As measured, NiCl2 (R-3m) has a volume of 20.31 Å³/atom (diffraction). Within DFT-LDA, CdCl2-type nickel chloride is found to have a mean atomic volume of 18 Å^3/atom.